1. SbP (Aem2, No. 39), 2D slab, 1 layer: PBE+D3(BJ) cleavage energy 0.69 J/m²
2. Mg₃ZnS₂Te₂ (Cmm2, No. 35): DFT-PBEsol computed widest gap near the Fermi level 1.318 eV, computed gap between filled and empty levels 1.318 eV
3. LiCuClBr (P3m1, No. 156), (11-20)-oriented surface, 7.8 Å film: DFT-PBEsol computed band gap 2.40 eV
4. ilmenite-type MnSnO₃ (R-3, No. 148), Nb at the Sn position, 1 in 8: DFT-PBE (remark: doubtful) substitution energy -2.55 eV
5. epsilon-HfH₂, (100)-oriented surface, 5.2 Å film: DFT (r2SCAN) density of states within about 0.2 eV of the Fermi level 0.304 states/eV per atom
6. HfVSi₄ (Amm2, No. 38), (010)-oriented surface, 7.1 Å film: DFT (r2SCAN) surface energy 1.73 J/m²
7. Hg4CdSeTe4 (R3m), (11-20) surface, 6.8 Å film: DFT-PBEsol mean distance to the nearest neighbour 2.724 Å, distance between the film's outermost nuclei 5.033 Å, shortest distance between two atoms 2.601 Å
8. RuSn₂ (I4/mcm, No. 140): LAK density of states within about 0.4 eV of the Fermi level 0.564 states/eV per atom
9. W (Im-3m), (110) surface, 4.5 Å film: PW91 (remark: doubtful: it includes the strain energy of another functional's geometry) surface energy 3.12 J/m² [experiment: W (bcc, Im-3m): mean surface energy 2.8 J/m²]
10. HfO2 (Pbca), (001) surface, 5.1 Å film: DFT-PBE surface energy 1.50 J/m²
11. A15 Nb₃Sn, Zr at the Nb position, 16.7% Zr: optB88-vdW (remark: doubtful: the average over energy may be far from the value at the Fermi level itself, and can even change the other way) density of states within about 0.4 eV of the Fermi level 1.279 states/eV per atom
12. w-BN, (10-10)-oriented surface, 8.8 Å film: HSE06@PBE computed smallest direct gap 6.223 eV [experiment: BN (hexagonal (layered), P63/mmc): smallest direct gap 6.42 eV (film, 300 K, photocurrent excitation spectroscopy)]
13. SnSiC2 (P3m1), (11-20) surface, 6.7 Å film: PBE+D3(BJ) electron affinity 4.20 eV
14. Sn2Si6C7Ge (P3m1): MACE-MPA-0 (machine-learned potential) bulk modulus 149 GPa
15. orthorhombic Cd₂SnO₄: DFT-PBEsol lattice constant a 5.588 Å, lattice constant b 9.953 Å, lattice constant c 3.207 Å [experiment: a = 5.546, b = 9.888, c = 3.193 Å (diffraction, on the paper's own axes)]
16. CdTeMoO₆ (P-42₁m, No. 113): DFT (LDA) (remark: doubtful: it includes the strain energy of another functional's geometry) formation energy -1.80 eV per atom
17. chalcopyrite CuInSe₂ (I-42d, No. 122), (110)-oriented surface, 8.3 Å film: DFT (LDA) ionization potential 5.09 eV [experiment: CuInSe2 (I-42d): ionisation energy 5.65 eV (single crystal, (011) face, photoelectron spectroscopy)]
18. TaN (P6₃/mmc, No. 194), (10-10)-oriented surface, 7.5 Å film: DFT-PBE work function 4.35 eV [experiment: TaN (phase not stated): work function 4.3 eV (film, approximate, gate metal)]
19. ZrSSe (P6₃mc, No. 186), neutral antisite Se on the Zr sublattice, 24-atom cell, from the pure elements: rev-vdW-DF2 formation energy 4.72 eV
20. Cu₂InAlO₄ (C2/m, No. 12), (010)-oriented surface, 6.1 Å film: DFT-PBEsol electron affinity 4.26 eV
21. ScInO₃ (R3c, No. 161): DFT (LDA) transverse speed of sound in a polycrystal 3.534 km/s, elastic Debye temperature 516.4 K
22. CoSb₃ (Im-3, No. 204), neutral Sb monovacancy, 32-atom cell: DFT (r2SCAN) mean outward shift of the defect site's first shell of neighbours 0.059 Å, largest shift of a host atom 0.378 Å
23. Al₅InN₆ (P31m, No. 157): DFT-PBE shear modulus (Hill average) 106.3 GPa, Young's modulus (Hill average) 266.5 GPa, energy of mixing from InN and AlN in the P63mc structure 23.27 meV/atom, Poisson's ratio (Hill average) 0.253, Vickers hardness (empirical estimate) 16.05 GPa, longitudinal speed of sound in a polycrystal 8.915 km/s
24. HfZrSnGeO₈ (Pm, No. 6): DFT-PBEsol mean electron effective mass 0.38 electron masses